Calculated properties

Compound & Space group & System & Method & Remark & Result & lab value \\
\hline
vanadium trioxide & R$\bar{3}$m & at 2 GPa & PBEsol & - & unit cell dimension a 6.030 angstrom; unit-cell parameter c 8.206 angstrom; density ρ 2.889 g/cc; nearest-neighbor distance averaged over all atoms 1.756 angstrom; minimum first-shell coordination distance d$_{min}$ of V 1.756 angstrom; distance from vanadium to the furthest atom in its first coordination sphere 1.756 angstrom & V2O3 (R-3c) at ambient pressure: density 4.87 g/cm³ (293 K) \\
KCaZrNbO$_6$ & F$\bar{4}$3m & - & AM05 & - & electron band mass 0.46 m₀ & - \\
NaMgAlSe$_3$ & C2/c & - & PBEsol & doubtful & hole conductivity effective mass (directional harmonic mean) 0.644 m₀ & - \\
B2 potassium iodide & - & - & PBEsol & - & orientationally averaged electronic relative permittivity ε$_r$,∞ 3.399; zero-frequency electronic refractive index (directional average) 1.844; Δn (n$_e$ − n$_o$) 0.000 & KI (Fm-3m): electronic permittivity 2.68 (low temperature); KI (cubic, Fm-3m): refractive index 1.6581 (at 656 nm) \\
LiAlVP$_3$ & Ama2 & - & SCAN & doubtful: it includes the strain energy of another functional's geometry & formation enthalpy -0.3 eV atom⁻¹ & - \\
CoAg & P3m1 & - & optB88-vdW & - & DOS within ~0.2 eV of E$_F$ 0.619 states/eV per atom; average electron speed at the Fermi level 4.514 10⁵ m/s; spin polarization P close to the Fermi level -51.22 %; maximum local spin moment 1.661 μ_B & - \\
TlKPb2I6 & P4/mmm & - & MACE-MPA-0 (machine-learned potential) & - & V/N 51 Å³ per atom & - \\
CuCo$_2$ & P$\bar{3}$m1 & - & PET-OMat-S (machine-learned potential) & - & formation enthalpy 0.1 eV atom⁻¹ & - \\
SrZnOsO$_4$ & I4mm & at 3 GPa & PET-OMat-S (machine-learned potential) & - & V/N 13 Å³ per atom & - \\
Ca$_2$TiSbO$_6$ & P4/mmm & - & PBE & - & formation enthalpy -2.5 eV atom⁻¹ & - \\
Pb$_5$S$_3$Te$_2$ & R$\bar{3}$m & (0001) in-plane biaxial strain of +1.6%, no out-of-plane cell relaxation & PBEsol & doubtful & electron band mass 0.12 m₀ & - \\
ScGaGeSiO$_7$ & P1 & -1% biaxial strain parallel to (001) & r2SCAN+D3(BJ)-ATM & doubtful & hole conductivity effective mass (directional harmonic mean) 2.104 m₀ & - \\
ZrSi2N4 & P21/m & - & PBEsol & - & V/N 12 Å³ per atom & - \\
TaNb$_3$N$_4$ & P3m1 & at 3 GPa & LDA & - & unit cell dimension a 2.933 angstrom; unit-cell parameter c 11.12 angstrom; density ρ 10.34 g/cc; nearest-neighbor distance averaged over all atoms 2.175 angstrom; minimum first-shell coordination distance d$_{min}$ of Nb 2.166 angstrom; distance from niobium to the furthest atom in its first coordination sphere 2.240 angstrom & - \\
ZrTi$_3$O$_8$ & C2/m & at 3 GPa & LDA & - & V/N 11 Å³ per atom & - \\
KMgBiH6 & P3m1 & - & HSE06 & - & calculated energy gap 3.4 eV & - \\
InAlPSb & Pmm2 & - & PET-OMAD-S (machine-learned potential) & - & formation enthalpy -0.2 eV atom⁻¹ & - \\
WMoTe$_4$ & P$\bar{6}$m2 & +3% biaxial strain parallel to (0001) & r2SCAN & - & calculated energy gap 0.5 eV & - \\
Cu3Al & Pmmn & - & SevenNet-0 (machine-learned potential) & - & E − E(Pmmm) -36.75 meV per atom & - \\
GaY$_3$N$_4$ & P3m1 & - & PBE & - & V/N 17 Å³ per atom & - \\
ScGaTe2H2 & Pmm2 & - & PET-MAD-S 1.6 (machine-learned potential) & - & formation enthalpy -0.4 eV atom⁻¹ & - \\
copper gallium disulfide & Ama2 & - & PBEsol & - & formation enthalpy -0.6 eV atom⁻¹ & - \\
HfZrN & Cmmm & uniaxially strained by +1% along [010] & PBEsol & - & softest optical mode frequency at q = 0 (negative if unstable) 25.63 cm-1 & - \\
Cd2MgZnS4 & P2221 & - & PBE0@PBE & - & calculated minimum direct energy gap 3.595 eV & - \\
FeCoNi$_2$B$_4$ & Cm & - & MACE-MPA-0 (machine-learned potential) & - & shear modulus (VRH average) 119.4 GPa; VRH Young's modulus 307.5 GPa; maximum zone-centre vibrational frequency of the computational cell 688.9 cm-1; relative energy vs. the Pmm2 ordering with 60% heteroatomic pairs -4.516 meV per atom; Poisson's ratio (Voigt–Reuss–Hill average) 0.287; longitudinal sound velocity v$_l$ (polycrystalline) 7.430 km s⁻¹ & - \\
Ni$_2$AsBi & P$\bar{6}$m2 & - & PBEsol & - & V/N 16 Å³ per atom & - \\
ScGaAlInO$_6$ & R3 & +1.5% [0001] uniaxial strain, lateral dimensions fixed & SevenNet-0+D3(BJ) (machine-learned potential) & - & strain energy 1.945 meV per atom; uniaxial stress (tension positive) 3.869 GPa & - \\
stannous oxide & Pmn2$_1$ & - & PET-OMAD-S+D3(BJ) (machine-learned potential) & doubtful: it relaxed to a cell whose proportions differ from the given one's by over 8% & V/N 17 Å³ per atom & SnO (P4/nmm): volume 18.13 Å³/atom (296 K, diffraction) \\
Sc$_3$In$_2$N$_5$ & I4/mmm & - & MACE-MPA-0 (machine-learned potential) & - & V/N 12 Å³ per atom & - \\
FeB-type YNi & - & - & PBEsol & - & DOS within ~0.2 eV of E$_F$ 0.742 states/eV per atom; T$_m$ 1350 K & melting point 1070 °C (FeB type) \\
RuCuAl & I4mm & - & PET-OMAD-S (machine-learned potential) & without LO-TO splitting & top zone-centre optical mode 310 cm-1 & - \\
PbSe & - & sheet, on the lattice of SnSe & PBEsol & - & nearest-neighbor distance averaged over all atoms 2.809 angstrom; out-of-plane distance between the outermost atoms 2.842 angstrom; average Pb-site bond length (5 nearest neighbors) 2.953 angstrom & - \\